Computed values

Compound, Space group, Case, Theory, Remark, Result, expt.
Ga₂PSb, I4̄2d, with the lattice vectors of Ga₂PAs, LAK, -, computed minimum direct energy gap 1.621 eV, -
TaHf₂C₃, P3̄m1, -, DFT (PBEsol), -, electronic density of states near the Fermi level (within about 0.2 eV) 0.234 states/eV per atom; polycrystalline shear modulus in the Voigt-Reuss-Hill approximation 213.7 GPa; Young's modulus (Voigt–Reuss–Hill average) 511.3 GPa; second-order elastic constant C11 557.1 GPa; second-order elastic constant C12 132.7 GPa; second-order elastic constant C13 152.8 GPa, -
fcc Zr, -, -, EAM (force field), -, cell volume per atom 23.4 Å³ per atom, Zr (Im-3m): volume 23.72 Å³/atom (diffraction)
hcp Ti, -, at 9 gigapascals, PET-MAD-S 1.6 (machine-learned potential), -, lowest zone-centre optic mode frequency (negative when imaginary) 105.1 1/cm, -
Au₂S, Pn3̄m, +2% (001) biaxial strain, PBEsol+D3, -, cell volume per atom 23.4 Å³ per atom, unstrained Au2S (Pn-3m): volume 21.09 Å³/atom (diffraction)
YInN₂, P4̄m2, -, DFT (LDA), -, lowest zone-centre optic mode frequency (negative when imaginary) 132.6 1/cm, -
CsCl-type LuCd, Pm3̄m, -, DFT (PBEsol), -, compression modulus 70 GPa, -
B2 RuAl, -, +2.4% (001) biaxial strain, SevenNet-0 (machine-learned potential), -, E(ε) − E(0) 10.50 meV/atom; mean biaxial stress (tension positive) 5.146 GPa, -
3C-SiC, F4̄3m, +1.6% strain applied along the [110] axis, rSCAN, -, cell volume per atom 10.4 Å³ per atom, unstrained SiC (F-43m): volume 10.35 Å³/atom (diffraction)
sphalerite ZnSe, -, -1% strain applied along the [001] axis, DFT (PBEsol), without LO-TO splitting, highest optical phonon frequency at Γ 211 1/cm, "unstrained ZnSe (zinc blende, F-43m): highest zone-centre phonon 205 cm⁻¹ (powder, 300 K, Raman scattering)"
YCuAs₂, P4/nmm, -, DFT (PBEsol), -, computed bandgap energy 0.00 eV, -
KTaO₃, Pm3̄m, -1.2% (001) biaxial strain, DFT (PBEsol), -, lowest zone-centre optic mode frequency (negative when imaginary) -81.20 1/cm, -
Cs₂AgInCl₆ double perovskite, Fm3̄m, with the lattice vectors of Cs₂AgBiCl₆, HSE06@PBE, -, computed minimum direct energy gap 2.400 eV, -
KScO₂, R3̄m, -, DFT (r2SCAN), -, cell volume per atom 13.7 Å³ per atom, -
rock-salt MgS, Fm-3m, -, DFT (PBE), -, cell volume per atom 18.3 Å³ per atom, volume 17.61 Å³/atom (diffraction)
Hf₂Au, I4/mmm, -, RPBE, -, electronic density of states near the Fermi level (within about 0.2 eV) 0.357 states/eV per atom; mean Fermi velocity ⟨vF⟩ 4.873 10⁵ m/s, -